formula; space group; system; theory; remark; result; experiment
CuNiO2; P-4m2, #115; (2,2) superlattice; r2SCAN+rVV10; -; density of states within about 0.4 eV of the Fermi level 0.541 states/eV per atom; -
SrPd2GaSi; P4/nmm; -; DFT (PBEsol); -; formation energy -0.8 eV/atom; -
NbVFe; P4/mmm, #123; (1,1) superlattice; v2-sregTM; doubtful; magnetic moment 0.1 μB/atom; -
Rb2MnBr2Cl2; Cmm2, #35; (2,2) superlattice; hybrid DFT (HSE06); not the ground state; theoretical band gap 3.8 eV; -
GaTeSiAs; -; isolated sheet, bilayer, 0° twist, Te atop Te; BEEF-vdW; doubtful; ionization potential 5.6 eV; -
TiCu2Al; P4/mmm, #123; -; DFT (PBEsol); -; volume 13 Å³/atom; TiCu2Al (Fm-3m): volume 13.66 Å³/atom (diffraction)
RbO; Cmce, #64; -; WC; -; theoretical band gap 2.4 eV; -
Sn3Se; Pmm2, #25; -; DFT (PBEsol); -; "lattice constant a 4.205 Å; lattice constant b 6.010 Å; lattice constant c 4.262 Å; density 6.708 g/cm³; mean distance to the nearest neighbour 2.903 Å; mean distance from Se to its 6 nearest neighbours 3.000 Å"; -